Simulation summary

crystal	space group	system	theory	remark	result	experiment
ScInN2	P4/mmm	-	r²SCAN	-	me* 0.12 m₀	-
NbW3S8	Pmm2	+1.5% shear strain between [100] and [001]	PBE+D3(BJ)	-	density of states within about 0.4 eV of the Fermi energy 0.229 states/eV per atom; strain energy per atom 1.096 meV per atom; shear stress component 1.347 GPa	-
ZrSi2N4	R3m	-	HSE06	-	calculated Eg (direct) 3.334 eV	-
FeVO4	F222	-	PBE	-	density of states within about 0.4 eV of the Fermi energy 0.254 states/eV per atom; largest single-site spin moment (m_max) 3.267 μ_B	FeVO4 (P-1): ordered moment 4.51 μB (for Fe, the largest of three sites, along the ellipse's major axis, at 2 K, by neutron diffraction)
InSe	-	sheet, +1.5% biaxial strain in its plane	PBE	-	⟨dNN⟩ 2.699 angstrom; vertical distance between the top and bottom atoms 5.312 angstrom; minimum first-shell distance around In 2.699 angstrom; longest In bond length in the first coordination shell 2.833 angstrom	-
YLuTa2O8	C2	-	r²SCAN	doubtful	me* 1.51 m₀	-
Mg4CdZnO6	P-3m1	+2% uniaxial strain along [11-20]	SevenNet-0 (machine-learned potential)	-	strain energy per atom 2.401 meV per atom; axial stress under uniaxial loading (tensile positive) 3.695 GPa	-
PtNi2RuAl2	P4mm	-	PET-OMat-S (machine-learned potential)	-	bulk modulus B 189 GPa	-
Hf2ZrGeO8	Amm2	-	PBEsol	-	E_f -3.04 eV/atom	-
SiGe3	P-4m2	-	SevenNet-l3i5 (machine-learned potential)	-	C44 36.18 GPa; Poisson's ratio (Hill) 0.300; Vickers hardness predicted by an empirical model 5.035 GPa; polycrystalline longitudinal sound velocity 5.110 km/s; transverse elastic wave velocity in the polycrystal 2.730 km/s; Debye temperature ΘD from the average sound velocity 320.1 K	-
W2Se3Te	P3m1	-	HSE06@PBE	-	calculated Eg (direct) 1.696 eV	-
Fe2PdMn	P3m1	-1% biaxial strain in the (0001) plane	PBEsol	not the ground state; doubtful	calculated E_gap 0.00 eV	-